Simulation summary

According to r2SCAN, Cs3TlF6 in P21/c has a formation enthalpy of -2.65 eV atom⁻¹.
According to HSE06, CuAlSbCl in Pmm2 has a net spin moment of 0.00 μ_B/atom.
At the a Pourbaix diagram (r2SCAN, with tabulated energies of ions and oxides) level, MgPdSn in F-43m (pH: 7) shows an energy above the Pourbaix hull at pH = 7 and E = 1.23 V of 3.77 eV atom⁻¹, a dissolved plus gaseous atom fraction on an O- and H-free basis (pH = 7, E = 1.23 V) of 33 % and a Pilling–Bedworth ratio for the O-containing solids formed at pH 7 and 1.23 V of 1.0.
At the a learned potential, at 300 K with vibrations, on a structure that the potential relaxed and DFT didn't level, Mg2Ir5BeB2 in P4/mbm shows a vibrationally corrected equilibrium volume at 300 K (machine learning interatomic potential) of 12.17 Å^3/atom.
According to r2SCAN, Ca3Sc(BO3)3 in Ama2 has a net spin moment of 0.00 μ_B/atom.
At the the Bethe-Salpeter equation (on r2SCAN's bands) level, Ba2NbO3N in Imm2 shows a S1 exciton binding energy (BSE) of 0.534 eV, an energy spacing from the lowest singlet exciton (S1) to the first nondark one of 0.000 meV and a singlet–triplet exchange splitting of the lowest exciton of 119.3 meV.
At the G0W0@r2SCAN (with r2SCAN's spin-orbit coupling added) level, BaHgSe2 in Cmc21 shows a computed spin-orbit-corrected G0W0 minimum direct gap of 1.78 eV and a computed difference between the direct and fundamental band gaps (G0W0+SOC) of 0.00 eV.
At the r2SCAN+rVV10 level, InAlS3 in P61 shows a net spin moment of 0.00 μ_B/atom.
According to Boltzmann equation in PET-MAD, on a structure that the potential relaxed and DFT didn't, OsS2 in Pnnm (temperature: 300) has a mean lattice thermal conductivity κL at 300 K (BTE, machine learning potential) of 31.01 W m⁻¹ K⁻¹, a lattice thermal conductivity along the most conductive direction at 300 K from the Boltzmann transport equation with a machine-learned potential of 39.10 W m⁻¹ K⁻¹, a lowest principal lattice thermal conductivity (LTC) at 300 K from a phonon BTE calculation with a machine learning potential (MLP) of 23.83 W m⁻¹ K⁻¹, a κL anisotropy (max/min) at 300 K from the phonon BTE with an ML potential of 1.64, an average lattice thermal conductivity without isotope scattering at 300 K from the Boltzmann transport equation with a machine-learned interatomic potential of 31.80 W m⁻¹ K⁻¹ and an avg. phonon linewidth/frequency (300 K, BTE, ML potential) of 0.6 %.
According to linear response in r2SCAN, ThPtSi3 in I4mm has an EPC constant λ calculated with r2SCAN of 0.55.
According to r2SCAN, TcP3 in Pnma has a computed min. direct gap of 0.51 eV.
At the r2SCAN level, Li7Ge2VO10 in Cm shows a formation enthalpy of -2.29 eV atom⁻¹.